At the WC level, tetragonal La2BaO2 (I4/mmm) (remark: doubtful: it relaxed to a cell whose proportions differ from the given one's by over 8%) shows an electronic DOS in a window of about ±0.2 eV centered on the Fermi energy of 1.236 states/eV per atom.
According to v2-sregTM, a slab model of the (101) surface of Ga2CuTe4 (film thickness ~10 Å, plane indexed on the ordered lattice) has a work function Φ of 5.2 eV.
At the HSEsol+SOC level, the (100) face of orthorhombic Ga2Ta4N (Pbam) (d_slab = 10.8 Å) (remark: doubtful: it includes the strain energy of another functional's geometry) shows a specific surface energy of 3.0 J/m^2.
According to PBEsol, monoclinic Rh3P2 (C2) has an a-axis lattice constant of 9.370 Å, a unit-cell edge length b of 12.45 Å and a unit cell dimension c of 7.389 Å.
According to r2SCAN+rVV10, rhombohedral MnCa2I6 (R-3) has a maximum spin magnetic moment on a single atom of 4.653 Bohr magnetons.
At the r2SCAN level, tetragonal NiK2Br5 (I4mm) shows an a-axis lattice constant of 7.510 Å and a unit cell dimension c of 9.155 Å.
At the r2SCAN level, orthorhombic Ga2CuAuLa (Cmme) shows an a-axis lattice constant of 6.166 Å, a unit-cell edge length b of 6.215 Å and a unit cell dimension c of 10.16 Å.
According to HSE06, CoPdNi2Te6 (R3) has an electronic DOS in a window of about ±0.4 eV centered on the Fermi energy of 0.428 states/eV per atom.
At the r2SCAN level, the (110) surface of Ti3Ta2Ru4Co (P4mm) (4.3 Å film) shows a specific surface energy of 2.3 J/m^2.
According to r2SCAN, the (11-20) face of hexagonal CuRu (P-6m2) (d_slab = 7.8 Å) has an average nearest-neighbor distance ⟨d_NN⟩ of 2.488 Å, a film thickness (nucleus to nucleus) of 6.231 Å and a smallest interatomic separation of 2.463 Å.
At the PBEsol level, MgCu2Zn10 (P-1) shows an electronic DOS in a window of about ±0.4 eV centered on the Fermi energy of 0.307 states/eV per atom.
According to r2SCAN+rVV10, a nanosheet of monoclinic GaTaOCl4 (C2) (3-layer slab) has a hole effective mass m_h* harmonically averaged over directions of 0.647 m_e.
According to LDA, the (0001) face of hexagonal Al3Ti4 (P63/m) (d_slab = 11.2 Å) (remark: doubtful: it includes the strain energy of another functional's geometry) has a specific surface energy of 2.0 J/m^2.
According to PBEsol, Ag substituting for Pd in ScPdNi2 (P4/mmm) (1 in 8) (remark: doubtful) has a net spin magnetic moment per cell of 2.839 Bohr magnetons.
According to HSE06, monoclinic Nb3TaSc4O16 (C2) has a strong optical absorption onset E_onset at 10 μm⁻¹ of 5.262 eV, a reflectance (589 nm) of 13.98 %, an index of refraction n for 589 nm light of 2.195, an optical constant k at λ = 589 nm of 0.000, an index of refraction n for 193 nm light of 2.866 and an optical constant k at λ = 193 nm of 1.049.
According to r2SCAN, tetragonal Mo5Ti2Ta (P42/mmc) has a cell volume per atom of 16 A^3/atom.
At the HSE06 level, ScLaSe3 (P21/m) shows an a-axis lattice constant of 6.207 Å, a unit-cell edge length b of 4.185 Å, a unit cell dimension c of 10.53 Å, a crystal density of 5.113 g/cm^3, an average nearest-neighbor distance ⟨d_NN⟩ of 2.733 Å and a cell angle beta (conventional cell) of 92.43 deg.
According to PBEsol, orthorhombic AlGa2As2P (F222) has an electronic DOS in a window of about ±0.4 eV centered on the Fermi energy of 0.333 states/eV per atom.
According to r2SCAN+SOC, a neutral gallium-on-aluminum antisite (Ga_{Al}) (site 2 of 2) in monoclinic Al2Ga3InSb6 (C2) (36 atoms per supercell, pure elements as reference) (remark: doubtful: it includes the strain energy of another functional's geometry) has an E_form of 0.1 eV.
At the r2SCAN+D3(BJ) level, neutral interstitial lithium (Li_{i}) in trigonal Pt4SSe7 (P3m1) (supercell of 36 atoms) shows a maximum displacement of a host atom from its unrelaxed position of 0.192 Å.
According to r2SCAN, fct PtCo has a magnetic moment per atom of 1.2 μB/atom. Experiment gives it a net moment of 1.2 μB/atom.
According to r2SCAN, the (10-11) face of rhombohedral Ga2Fe3 (R-3m) (d_slab = 6.7 Å) (remark: doubtful: it includes the strain energy of another functional's geometry) has a specific surface energy of 1.5 J/m^2.
At the HISS level, the (100) surface of Ti4Fe (I4/m) (10.6 Å film) shows a work function Φ of 3.8 eV.
According to PBEsol, Gd2O3 (Ia-3) has a formation energy from the elements of -3.5 eV/atom. As measured, it has a formation enthalpy of -1819.6 kJ/mol (298.15 K).